At the WC level, wurtzite zinc sulphide (from an initial WZ structure) shows a volume of 19.2 Å³/atom. When it is measured, the volume is 19.81 Å³/atom (diffraction).
According to HSE06@PBE, CdO6Zn5 in #156 has a computed band gap of 1.72 eV.